DFT results

trigonal lithium manganese iridium oxide (LiMnIrO6) (space group P312) / v2-sregTM (remark: doubtful) / total magnetic moment per atom 0.11 μB/atom
hexagonal intermetallic IrNi5 (space group P-62m), +0.75% biaxial strain in the (0001) plane / DFT (r2SCAN) / total magnetic moment per atom 0.78 μB/atom
cubic intermetallic CoCu4In (space group F-43m), -0.8% biaxial strain in the (001) plane / DFT (r2SCAN) (remark: doubtful: the cells may be in different spin or electronic states, so their differences needn't come from the stated change) / total magnetic moment per atom 0.33 μB/atom
cubic plutonium germanide (PuGe3) (space group Pm-3m) / DFT-PBEsol (remark: not the ground state) / total magnetic moment per atom 1.20 μB/atom
B2 MnPd (space group Pm-3m), +2.4% biaxial strain in the (001) plane, other dimensions held / hybrid DFT (HSE06) (remark: not the ground state) / total magnetic moment per atom 2.39 μB/atom
hexagonal iron aluminum germanide (Fe6AlGe) (space group P-6m2), spins alternating (0001) planes / WC / total magnetic moment per atom 0.01 μB/atom
triclinic MnTiF6 (manganese hexafluorotitanate) (space group P-1), -3% biaxial strain in the (010) plane, other dimensions held / HSE12s / total magnetic moment per atom 0.00 μB/atom
Mn2CrGa3 (space group P4/mmm) / DFT-PBEsol (remark: not the ground state) / total magnetic moment per atom 0.18 μB/atom
Co2FeSi (space group Pm-3m) / BEEF-vdW / total magnetic moment per atom 1.25 μB/atom; vs measured: Co2FeSi (L2_1, Fm-3m): saturation moment per atom 1.5 μB (ordered bulk samples)
MgMoF6 (space group P-31c), +1.6% biaxial strain in the (0001) plane, other dimensions held / DFT (r2SCAN) / total magnetic moment per atom 0.25 μB/atom
tetragonal Cs2CrClBr5 (space group I4mm), spins alternating (001) planes / DFT-PBEsol / total magnetic moment per atom 0.00 μB/atom
orthorhombic tantalum iron boride (TaFeB) (space group Cmcm), at 8 GPa / HSE12s / total magnetic moment per atom 0.82 μB/atom
tetragonal calcium cobalt silver silicide (CaCoAgSi2) (space group I-4m2) / DFT (r2SCAN) / total magnetic moment per atom 0.30 μB/atom
monoclinic intermetallic Fe3Ni7 (space group C2/m), +1.5% biaxial strain in the (001) plane / DFT-PBEsol / total magnetic moment per atom 1.26 μB/atom; vs measured: unstrained Fe0.3Ni0.7 (alloy, Fm-3m): saturation moment per atom 1.26 μB (magnetisation)
tetragonal intermetallic Rh2CoPb (space group I4/mmm), +1.5% shear strain between [001] and [100] / DFT (r2SCAN) (remark: doubtful: it relaxed to a cell whose proportions differ from the given one's by over 8%) / total magnetic moment per atom 0.62 μB/atom
Pu2SOF2 (space group P-4m2) / LDA+U / total magnetic moment per atom 1.67 μB/atom